According to DFT (PBEsol), chalcopyrite BeSnAs<sub>2</sub> ([110] axis strained uniaxially by -0.5%) (remark: without LO-TO splitting) has a top optical phonon of 535 cm⁻¹. At the r2SCAN meta-GGA level, tetragonal Mn<sub>3</sub>Co<sub>3</sub>Pt<sub>2</sub> in P4mm ([110] axis strained uniaxially by -1.2%) (remark: not the ground state) shows a density of states within about 0.2 eV of the Fermi level of 0.542 states/eV per atom, a spin polarisation near the Fermi level of -36.28 % and a largest spin moment on one atom of 3.833 μB. At the PBE0 level, monoclinic ordered HfSn<sub>0.5</sub>Ge<sub>0.5</sub>O<sub>4</sub> in Cm shows a calculated band gap of 4.95 eV. At the RPBE level, cubic ordered Sn<sub>0.75</sub>Si<sub>0.25</sub>C in P-43m (+1% (001) biaxial strain, out-of-plane dimension fixed) shows a calculated band gap of 1.51 eV. According to DFT (PBE), orthorhombic indium oxyfluoride in Fddd (+1.5% (010) biaxial strain, out-of-plane dimension fixed) (remark: doubtful) has an energy relative to the unstrained cell of 3.125 meV/atom. At the r2SCAN meta-GGA level, tetragonal CaBi<sub>2</sub>Pb in P4/mmm ([100] axis strained uniaxially by -0.5%) shows a volume of 30.7 Å³ per atom. Experimentally, Ga2O3 (C2/m) has a volume of 10.44 Å³/atom (273 K, diffraction). According to DFT-LDA, rhombohedral gallium oxide in R-3 has a volume of 10.2 Å³ per atom. At the DFT (PBEsol) level, an isolated sheet of ZrSSe (remark: doubtful) shows an electron affinity of 5.81 eV. Experiment gives MgRh2O4 (Fd-3m) a volume of 11.08 Å³/atom (diffraction). At the DFT (PBEsol) level, spinel MgRh2O4 in Fd-3m shows a volume of 11.1 Å³ per atom. At the HSE06@PBE level, monoclinic Mg<sub>3</sub>Cd<sub>4</sub>SeTe<sub>6</sub> in Cm shows a calculated smallest direct gap of 1.989 eV. According to DFT-LDA, monoclinic ordered Sc<sub>0.5</sub>In<sub>0.5</sub>N in Cm has a mean electron mass of 0.25 electron masses. According to r2SCAN meta-GGA, tetragonal MnFe in P4/mmm ([001] axis strained uniaxially by +1.6%) (remark: doubtful) has a volume of 10.2 Å³ per atom. At the SevenNet-l3i5 (machine-learned potential) level, tetragonal ThBiSe in P4/nmm shows a shear modulus (Hill average) of 17.32 GPa, a Young's modulus (Hill average) of 48.16 GPa, an elastic constant C11 of 96.90 GPa, an elastic constant C12 of 82.60 GPa, an elastic constant C13 of 44.75 GPa and an elastic constant C33 of 121.8 GPa. Measurements on ZnSnO3 (R3c) find a = 5.262, c = 14.003 Å (powder). According to DFT (PBE), ZnSnO3 in R3c has a lattice constant a of 5.350 Å, a lattice constant c of 14.22 Å, a density of 6.558 g/cm³, a mean distance to the nearest neighbour of 2.034 Å, a shortest distance from Sn to its first shell of neighbours of 2.074 Å and a longest distance from Sn to its first shell of neighbours of 2.135 Å. According to DFT (PBEsol), cubic In<sub>4</sub>CN<sub>3</sub> in Pm-3m has an energy of formation of 0.48 eV per atom. In experiments on LaFeO3 (orthorhombic perovskite, Pnma), the ordered moment is 3.9 μB (for Fe). At the DFT (PBE) level, cubic lanthanum ferrite in Pm-3m shows a density of states within about 0.2 eV of the Fermi level of 0.487 states/eV per atom, a spin polarisation near the Fermi level of -57.56 % and a largest spin moment on one atom of 2.678 μB. According to GFN1-xTB (tight binding), WZ indium phosphide ((0001) biaxial strain, ε = -2%) has an energy relative to the unstrained cell of 8.540 meV/atom and a mean in-plane stress, positive in tension of -2.615 GPa. Measurements on Mg0.25Zn0.75O (alloy, P63mc) find a band gap of 3.83 eV (film, optical absorption). According to GW (G0W0 from PBEsol), orthorhombic ordered Mg<sub>0.25</sub>Zn<sub>0.75</sub>O in Amm2 has a calculated band gap of 2.51 eV. According to r2SCAN meta-GGA, Li2TaNbO6 in R-3 has an elastic constant C13 of 107.2 GPa, an elastic constant C33 of 301.0 GPa, an elastic constant C44 of 120.9 GPa, a Poisson's ratio (Hill average) of 0.219, a longitudinal speed of sound in a polycrystal of 7.014 km/s and a transverse speed of sound in a polycrystal of 4.206 km/s. In the lab, unstrained SrCl2 (Fm-3m) shows a band gap of 7.5 eV (Cl K and L2). At the DFT (PBE) level, fluorite-type strontium chloride ((001) biaxial strain, ε = -1%) shows a calculated band gap of 5.25 eV. According to PET-OMAD-S (machine-learned potential), hexagonal Y<sub>5</sub>Sb<sub>3</sub> in P6<sub>3</sub>/mcm has a volume of 26.5 Å³ per atom. According to PET-MAD-S 1.6 (machine-learned potential), tetragonal potassium tetrafluoroaluminate in I-4m2 has a shear modulus (Hill average) of 11.09 GPa, a Young's modulus (Hill average) of 29.22 GPa, an elastic constant C11 of 49.04 GPa, an elastic constant C12 of 25.79 GPa, an elastic constant C13 of 15.16 GPa and an elastic constant C33 of 35.87 GPa. At the DFT (PBEsol) level, wurtzite MnO in P63mc (spins ferromagnetic) shows a net moment of 2.50 μB per atom. At the DFT (PBEsol) level, Ta8Nb2C5 in C2/m (+4.5% uniaxial strain along [100]) shows a volume of 13.9 Å³ per atom.